DFT results

Formula	Space group	System	Functional	Remark	Result	experimental value
VNO2F6	Cmmm	-	r²SCAN+D3(BJ)	doubtful	hole eff. mass (directional harmonic avg.) 5.441 m_0	-
MnPt2Ni8	C2/m	-	SevenNet-0 (machine-learned potential)	-	E_f -0.03 eV atom⁻¹	-
CaPtGa6	P4/mmm	(001) in-plane biaxial strain of -0.5%	DFT (r2SCAN)	-	atomic volume 18.7 Å³ per atom	-
C6H5ClN2	P-1	-	LAK	-	calculated lowest direct bandgap 2.734 eV	-
Ga5Al3As8	Cm	at 4 GPa	DFT-PBEsol	-	atomic volume 21.9 Å³ per atom	-
Ga4GeSb2Te	Fmm2	I-42m-type ordering	DFT (r2SCAN)	-	atomic volume 27.7 Å³ per atom	-
Cd4SnS5	R-3m	-	DFT-PBEsol	-	E_f -0.52 eV atom⁻¹	-
MnNi5Ga4	P4/mmm	20 GPa	WC	-	electronic density of states near the Fermi level (within about 0.2 eV) 0.493 states/eV per atom; degree of spin polarisation around EF -10.60 %; largest local magnetic moment (spin contribution) 3.376 μB	-
HfGa2F8	C2/m	-	hybrid DFT (HSE06)	-	calculated lowest direct bandgap 5.499 eV; hole eff. mass (directional harmonic avg.) 1.598 m_0	-
CuCa2GaTe4	I-42m	-	MACE-MPA-0 (machine-learned potential)	-	C11 31.25 GPa; C12 25.90 GPa; C13 27.78 GPa; C33 43.37 GPa; C44 -3.66 GPa	-
CaFeSb2	P4/nmm	3 GPa	DFT-PBEsol	-	magnetic moment 0.00 Bohr magnetons per atom	-
HfCo7	P-6m2	-	MACE-MPA-0 (machine-learned potential)	-	atomic volume 12.0 Å³ per atom	-
VCo4Ga3	Cmcm	-	DFT (r2SCAN)	-	electronic density of states near the Fermi level (within about 0.4 eV) 0.485 states/eV per atom; degree of spin polarisation around EF 42.83 %; largest local magnetic moment (spin contribution) 0.771 μB	-
Nb15In	Pm-3m	-	DFT-PBEsol	-	electronic density of states near the Fermi level (within about 0.4 eV) 1.091 states/eV per atom	-
C13H16Ru	P-1	4 GPa	rev-vdW-DF2	-	atomic volume 7.1 Å³ per atom	C13H16Ru (P-1) at ambient pressure: volume 8.54 Å³/atom (100 K, diffraction)
hexagonal GaTe	P63/mmc	at 6 GPa	r²SCAN+D3(BJ)	-	relative volume change -13.56 %	-